Ru2FeV5 (Cmmm, No. 65) by PET-OMat-S (machine-learned potential) -> K0 215 GPa
ordered SnS0.5Se0.5 (C2/m, No. 12) by r²SCAN -> ρ 5.594 g cm⁻³, mean nearest-neighbor separation 2.930 Å, a 13.88 Å, b 4.184 Å, unit-cell parameter c 7.228 Å, β (conventional cell) 99.85 °
RhSn2 (I4/mcm) by r²SCAN -> a 6.432 Å, unit-cell parameter c 5.709 Å, ρ 9.571 g cm⁻³, mean nearest-neighbor separation 2.801 Å, average distance from Rh to its 10 nearest neighbors 2.812 Å; vs experimental value: a = 6.411, c = 5.654 Å (CuAl2 type); RhSn2 (CoGe2 type): density = 9.39 g/cm³ (low-temperature form)
HfAu5Al4 (P4/mmm), on the lattice of HfIr5Al4 by PBEsol -> average DOS within approximately ±0.2 eV of the Fermi level 0.355 states/eV per atom
Si (Ia-3), at 2 GPa by r2SCAN0 -> cell volume per atom 18 A^3/atom; vs experimental value: Si (Ia-3) at ambient pressure: volume = 18.26 Å³/atom (diffraction)
antiperovskite Mg3NSb by HSE06 -> calculated Eg^dir 1.561 eV; vs experimental value: Mg3NSb (Pm-3m): smallest direct gap = 1.3 eV (film, 295 K, optical absorption onset)
ferroelectric orthorhombic HfO2, P = 2.5 GPa by DSH -> calculated band gap 7.0 eV; vs experimental value: HfO2 (phase not stated) at ambient pressure: band gap = 5.8 eV (approximate)
MgTe (F-43m), +1.2% uniaxial strain along [110] by LC-ωPBE -> calculated band gap 7.8 eV; vs experimental value: unstrained MgTe (F-43m): band gap = 3.6 eV